First-principles data

F6NO2Sb (space group Cmmm) was studied in LDA (remark: doubtful), where its mean electron effective mass equals 7.48 m_e.

ordered Si0.5Ge0.5 (space group I-4) (on the lattice of SiSn) was studied in PBEsol, where its elastic constant C44 equals 42.31 GPa, its Poisson's ratio (Hill average) equals -0.030, its longitudinal speed of sound in a polycrystal equals 4.900 km/s, its transverse speed of sound in a polycrystal equals 3.516 km/s and its elastic Debye temperature equals 379.7 K.

Within MS-B86bl, Nb5Ir (space group Cmmm) (at 8 GPa) is found to have a volume of 16.4 Å³/atom.

Nb2CoAl4 (space group Cm) (spins alternating (001) planes) was studied in HSEsol, where its calculated band gap equals 0.00 eV.

Within PET-OMat-S (machine-learned potential), Pd3Co2In2 (space group C2/m) is found to have a lowest optical phonon at the zone centre (negative if imaginary) of 79.46 cm⁻¹.

Within WC, Ca2FeMoO6 (space group Fm-3m) is found to have a net magnetic moment of 0.11 μB/atom. In experiments on Ca2FeMoO6 (B-site ordered monoclinic double perovskite, P21/c), the saturation moment per atom is 0.36 μB (ceramic, 5 K, SQUID magnetometry).

Within PET-OMat-S (machine-learned potential), Be3S4Te2Zn3 (space group P3m1) is found to have a formation energy of -0.68 eV/atom.

Within rVV10, C10H10F2CdN6O2 (space group P-1) is found to have a density of 2.213 g/cm³, a mean distance to the nearest neighbour of 1.260 Å, a lattice constant a of 3.508 Å, a lattice constant b of 6.181 Å, a lattice constant c of 13.91 Å and a mean distance from the F site to its 6 nearest neighbours of 2.500 Å.

Within HSE06, CsCl-type neptunium monoselenide is found to have a calculated band gap of 0.00 eV.

Within MACE-MPA-0 (machine-learned potential), As3Ga2In3N2 (space group Cm) is found to have a shear modulus (Hill average) of 27.24 GPa, a Young's modulus (Hill average) of 71.80 GPa, a Poisson's ratio (Hill average) of 0.318, a Vickers hardness (empirical estimate) of 4.113 GPa, a longitudinal speed of sound in a polycrystal of 4.174 km/s and a transverse speed of sound in a polycrystal of 2.157 km/s.

In2Al4As3Sb3 (space group P3m1) was studied in r2SCAN, where its formation energy equals -0.34 eV/atom.

Within r2SCAN+D3(BJ), C10H6Cl2AgI4N2 (space group P-1) is found to have a volume of 17.9 Å³/atom.

Mo2S8Ti (space group P-3m1) was studied in rev-vdW-DF2 (remark: doubtful: the gap is so narrow that the bands may be inverted), where its mean electron effective mass equals 2.48 m_e.

CrRu2Ni9 (space group P4/mmm) was studied in PBEsol, where its volume equals 11.0 Å³/atom.

Within PBEsol, CoLa (space group P63/mmc) (+1% biaxial strain in the (0001) plane, other dimensions held) is found to have a density of states within about 0.2 eV of the Fermi level of 0.682 states/eV per atom, a mean Fermi velocity of 3.755 10⁵ m/s, a spin polarisation near the Fermi level of 6.90 %, a largest spin moment on one atom of 0.718 μB, a magnetocrystalline anisotropy (positive for an easy axis) of -0.266 meV/atom and a magnetocrystalline anisotropy per volume (positive for an easy axis) of -1.943 MJ/m³.

Within r2SCAN, ordered Cd0.5Zn0.5S0.25Se0.75 (space group P3m1) is found to have a volume of 24.8 Å³/atom.